Simulation summary

* SiGe (P21), -3% uniaxial strain along [100]: DFT-r2SCAN lowest optical phonon at the zone centre (negative if imaginary) 73.96 cm⁻¹, mean electronic relative permittivity 21.36, long-wavelength refractive index (mean over directions) 4.622
* Sr4SbAs (Cmcm): DFT-r2SCAN lattice constant a 6.992 Å, lattice constant b 17.34 Å, lattice constant c 7.014 Å, density 4.274 g/cm³, mean distance to the nearest neighbour 3.273 Å
* InMg2Sr (F-43m): DFT-HSE06 theoretical band gap 0.00 eV
* Pt6WTa (P-6m2): DFT-r2SCAN resistivity from phonons at 300 K (in the basal plane) 19.79 μΩ cm, resistivity from phonons at 300 K (along c) 51.72 μΩ cm, electron-phonon coupling constant λ 0.293, electrons' mean free path at 300 K 9.767 nm
* HFeO2 (P1): DFT (LDA) net magnetic moment 0.00 μB/atom
* MgCd5S6 (R3): DFT-r2SCAN theoretical smallest direct gap 1.980 eV
* vanadium pentafluoride (VF5) (Cc): DFT (LDA) volume 12.0 Å³/atom; vs experiment: VF5 (Pnma): volume 14.16 Å³/atom (diffraction)
* Ga5InSb4As2 (P1): DFT-PBEsol lowest optical phonon at the zone centre (negative if imaginary) 42.24 cm⁻¹
* KLa2RuO6 (C2/m): BLYP (remark: not the ground state) net magnetic moment 0.30 μB/atom
* Al4Co5Ge (P4/mmm), +0.5% uniaxial strain along [001]: r2SCAN+rVV10 net magnetic moment 0.17 μB/atom
* GdIr2Ga2 (I4/mmm), -1% uniaxial strain along [001]: DFT-PBEsol lowest optical phonon at the zone centre (negative if imaginary) 78.98 cm⁻¹
* Y2ScInN4 (Pmm2), -1.2% uniaxial strain along [001]: DFT-HSE06 theoretical band gap 1.83 eV